crystal, symmetry, method, remark, result, lab value
Sr4CaTlGe2, I4/mcm, r2SCAN, the magnetic order is undecided, max. atomic moment 0.37 μB; spontaneous magnetization 0.00 T; abs(P(EF)) 0.0 %; min(E_non-FM) − EFM -2 meV per magnetic atom, -
CaLa₃Sb₂, I4mm, r2SCAN, -, max. atomic moment 0.21 μB; spontaneous magnetization 0.05 T; abs(P(EF)) 1 %; min(E_non-FM) − EFM 8 meV per magnetic atom, -
Zr₅Ga₃, P6₃/mcm, r2SCAN, -, max. atomic moment 0.24 μB; spontaneous magnetization 0.09 T; abs(P(EF)) 13 %; min(E_non-FM) − EFM 5 meV per magnetic atom, -
AgGdTe2, P3m1, r2SCAN, -, max. atomic moment 7.02 μB; spontaneous magnetization 0.00 T; min(E_non-FM) − EFM -2 meV per magnetic atom, -
Th2N2I, I4/mmm, r2SCAN, -, max. atomic moment 0.09 μB; spontaneous magnetization 0.10 T; abs(P(EF)) 70 %; min(E_non-FM) − EFM 81 meV per magnetic atom, -
CuBr₂, C2/m, r2SCAN+rVV10, -, max. atomic moment 0.47 μB; spontaneous magnetization 0.00 T; min(E_non-FM) − EFM -33 meV per magnetic atom, "ordered moment = 0.39 μB (for Cu, 1.8 K, neutron powder diffraction)"
YNiH3, Cmcm, r2SCAN, -, max. atomic moment 0.66 μB; spontaneous magnetization 0.21 T; abs(P(EF)) 27 %; min(E_non-FM) − EFM 7 meV per magnetic atom, -
Er₃Th, Pm-3m, r2SCAN, 4f moments left out; the magnetic order is undecided, max. atomic moment 0.10 μB; spontaneous magnetization 0.05 T; abs(P(EF)) 15 %; min(E_non-FM) − EFM 3.6 meV per magnetic atom, -
CaRe₂P₂, I4/mmm, r2SCAN, the magnetic order is undecided, max. atomic moment 0.14 μB; spontaneous magnetization 0.06 T; abs(P(EF)) 23 %; min(E_non-FM) − EFM 2.2 meV per magnetic atom, -
MnNbO₄, I4₁md, r2SCAN+rVV10, -, max. atomic moment 3.28 μB; spontaneous magnetization 0.70 T; min(E_non-FM) − EFM 17 meV per magnetic atom, -
MnGeS₂, P4/mmm, r2SCAN+rVV10, -, max. atomic moment 4.32 μB; spontaneous magnetization 0.00 T; abs(P(EF)) 0.0 %; min(E_non-FM) − EFM -105 meV per magnetic atom, -
NiCr₂Se₂S₂, C2/m, r2SCAN, -, max. atomic moment 2.81 μB; spontaneous magnetization 0.00 T; min(E_non-FM) − EFM -52.2 meV per magnetic atom, -